Calculated properties

Calculations on the lithium silver chloride LiAg3Cl4 in C2/m with GFN1-xTB (tight binding) (remark: doubtful: it relaxed to a cell whose proportions differ from the given one's by over 8%) yield a bulk modulus K of 50 GPa.

With r²SCAN+rVV10, we obtain for ordered ZrS0.5Se0.75Te0.75 in P3m1 a formation energy from the elements of -1.28 eV/atom.

With DFT (PBE), we obtain for Fe2CoNi in P4/mmm (-0.75% uniaxial strain along [100]) a density of states at the Fermi energy of 1.083 states/eV per atom, a ⟨v_F⟩ of 3.086 10⁵ m/s, a spin polarisation near the Fermi level of -40.96 % and a largest atomic spin magnetic moment of 2.547 μ_B.

As measured, NbC (Fm-3m) has a volume of 11.16 Å³/atom (diffraction). Calculations on B1 niobium(IV) carbide with SCAN yield a V/N of 11.2 Å3/atom.

Calculations on the cesium mercury oxide Cs2HgO2 in I4/mmm (-2% isotropic strain within the (001) plane) with PET-MAD-S 1.6 (machine-learned potential) yield a strain energy E_s of 2.257 meV per atom and a mean biaxial stress (tension positive) of -0.637 GPa.

In experiments on GaSe (P63/mmc), the band gap is 2.0 eV. With GW (G0W0 from PBE), we obtain for β-gallium(II) selenide a computed energy band gap of 1.88 eV.

Calculations on a sheet of AlSe (+1.5% uniaxial strain along a shortest lattice vector) with DFT-LDA yield an electron effective mass of 0.34 m_e.

Calculations on intermetallic VMnFe4 in P-6m2 with DFT (PBEsol) (remark: doubtful) yield a largest atomic spin magnetic moment of 2.742 μ_B.